ZnScInO4 (R3m, rhombohedral), (11-20) surface, 8.5 Å film by PET-MAD-S 1.6 (machine-learned potential) → surface formation energy 1.24 J/m²
MgRh6As4 (P-6m2), Fe substituting for Rh (4-fold site), 1 in 18 by PBE (remark: doubtful: it includes the strain energy of another functional's geometry) → substitution energy 0.81 eV
Ge3Si3N8 (Cc), neutral Si-on-Ge antisite (site 1 of 3), 28-atom cell by PBE → calculated largest gap near EF 3.185 eV, calculated energy of the lowest unoccupied state relative to the highest occupied state 3.185 eV
Bi2InSbS6 (Cm) by PBE+D3(BJ) → hole conductivity effective mass (directional harmonic mean) 0.609 m0
wurtzite boron monophosphide, (11-20) surface, 11.2 Å film by LAK → calculated direct gap Eg,dir 1.929 eV [experimental value: BP (F-43m): smallest direct gap = 4.25 eV (film, photo- and electroreflectance)]
NiPtV (Pmmm, orthorhombic), (110) surface, 8.5 Å film by PBEsol → vacuum work function 5.14 eV
Pt2LaSi2 (P4/nmm, tetragonal), (110) surface, 6.4 Å film by PBEsol → vacuum work function 4.00 eV
AlGa2NP2 (P3m1, trigonal), (11-20) surface, 3.6 Å film by PBE+D3(BJ) → electron affinity (EA) 3.54 eV
wurtzite cadmium(II) telluride (P6_3mc, hexagonal), (10-10) surface, 12.1 Å film by PBE → calculated band-gap energy 1.20 eV [experimental value: CdTe (P63mc): band gap = 1.47 eV (film, UV-Vis absorption)]
Ag3Ni, film, in (111) orientation,, about 9 Å thick by PBEsol → vacuum work function 4.75 eV
thortveitite-type indium digermanate (C2/m, monoclinic), (110) surface, 10.5 Å film by PBE0@PBE → calculated band-gap energy 4.13 eV [experimental value: bulk In2Ge2O7 (C2/m): band gap = 4.43 eV]
chromium(III) oxide chloride, ultrathin sheet by r²SCAN → electron affinity (EA) 4.83 eV